Calculated properties

GGA-PBEsol predicts that Na5H3F2 in C2/m, monoclinic has a lowest Γ-point phonon frequency excluding acoustic modes (imaginary reported as negative) of 124.5 1/cm.
WC gives HfV2SiC4 in P3m1, trigonal a mean atomic volume of 12.1 Å^3/atom.
r²SCAN predicts that ordered Ta0.5Nb1.5Ni in Amm2, orthorhombic (under biaxial strain of -2.4% in the (100) plane) has a DOS within ~0.2 eV of EF of 0.807 states/eV per atom, an E(ε) − E(0) of 8.359 meV per atom and an average in-plane stress (tensile positive) of -3.113 GPa.
PET-MAD-S 1.6 (machine-learned potential) predicts that Sr4S2BrCl3 in Cm (remark: without LO-TO splitting) has a highest phonon wavenumber at q = 0 (without LO–TO splitting) of 239 1/cm.
PET-OMat-S (machine-learned potential) predicts that Mg2Ni3In in R-3m, rhombohedral has a formation energy per atom of -0.16 eV atom⁻¹.
r²SCAN predicts that Nb4VMo in P-3m1 has a calculated energy band gap of 0.00 eV.
GGA-PBEsol predicts that TiCu3Zn4 in P4/mmm, tetragonal has an incompressibility of 130 GPa.
MS1 predicts that Ag2HgGeTeSSe2 in P1, triclinic (remark: doubtful: the gap is so narrow that the bands may be inverted) has a conduction-band effective mass of 0.09 m0.
optB88-vdW gives Co2B in I4/mcm (+0.8% biaxial strain in the (001) plane) a total magnetic moment per atom of 0.60 μB/atom. Experimentally, unstrained Co2B (Al2Cu type, I4/mcm) has a saturation moment per atom of 0.507 μB (bulk magnetic measurements).
r²SCAN predicts that PdAg in Pmmn, orthorhombic has a Debye temperature ΘD from the average sound velocity of 264.0 K.
GGA-PBEsol gives VCrNi8 in P4/m, tetragonal (under biaxial strain of -2.4% in the (001) plane) a DOS within ~0.2 eV of EF of 1.336 states/eV per atom, an E(ε) − E(0) of 12.33 meV per atom and an average in-plane stress (tensile positive) of -8.038 GPa.
r²SCAN gives SrTiPt2 in Cmmm, orthorhombic a DOS within ~0.4 eV of EF of 0.613 states/eV per atom and a maximum phonon frequency at Γ (simulation cell) of 252.7 1/cm.
SevenNet-0 (machine-learned potential) gives BeO in F-43m, cubic (under biaxial strain of +1% in the (110) plane) a mean atomic volume of 7.1 Å^3/atom. Experimentally, unstrained BeO (P63mc) has a volume of 6.90 Å³/atom (diffraction).
HSE predicts that Ir6Cu3MgZn2 in Cmm2, orthorhombic has a calculated energy band gap of 0.00 eV.
LAK gives InGa4P2Sb3 in R3m, rhombohedral a DOS within ~0.2 eV of EF of 0.023 states/eV per atom.
revTPSS gives GaAl6BN8 in F-43m, cubic (remark: doubtful: it includes the strain energy of another functional's geometry) a formation energy per atom of -1.13 eV atom⁻¹.
mBEEF predicts that In2GaP3 in I-4m2 (-1.5% biaxial strain in the (001) plane) has a mean atomic volume of 23.5 Å^3/atom.
PET-OMat-S (machine-learned potential) predicts that alpha-Sn in Fd-3m (+1% biaxial strain in the (110) plane, other dimensions held) has an E(ε) − E(0) of 1.683 meV per atom and an average in-plane stress (tensile positive) of 0.691 GPa.
WC gives ordered Si0.5Ge0.5 in P-3m1, trigonal (under biaxial strain of -1.5% in the (0001) plane) a calculated energy band gap of 0.00 eV. As measured, Si0.5Ge0.5 (alloy, amorphous) has an optical gap of 1.45 eV (film, hydrogenated a-Si,Ge:H, about 50 at.% Ge, glow discharge, Tauc plot).
GGA-PBEsol gives LiScNiPb in F-43m, cubic a reciprocal of the direction-averaged inverse hole effective mass of 0.350 m0, a Voigt–Reuss–Hill shear modulus of 58.05 GPa, an E_Hill of 143.5 GPa, an elastic stiffness constant C11 of 145.6 GPa and an elastic stiffness constant C12 of 62.82 GPa.
SevenNet-l3i5 (machine-learned potential) predicts that LaNi2Ag3 in P6/mmm, hexagonal has an elastic stiffness constant C44 of 42.83 GPa, a νH of 0.315, an isotropic aggregate VP of 4.053 km s⁻¹, a transverse elastic wave velocity in the polycrystal of 2.109 km s⁻¹ and a Debye temperature ΘD from the average sound velocity of 265.4 K.
HSE predicts that Cs3Au2I in Immm, orthorhombic (at the lattice parameters of Cs3Au2Br) (remark: without LO-TO splitting) has a highest phonon wavenumber at q = 0 (without LO–TO splitting) of 86 1/cm.
optB88-vdW predicts that Rb2K2Na4SeS3 in I4mm, tetragonal (remark: doubtful) has a reciprocal of the direction-averaged inverse hole effective mass of 1.421 m0.
HISS+SOC gives ZrAu4 in I4/m, tetragonal a DOS within ~0.4 eV of EF of 0.286 states/eV per atom.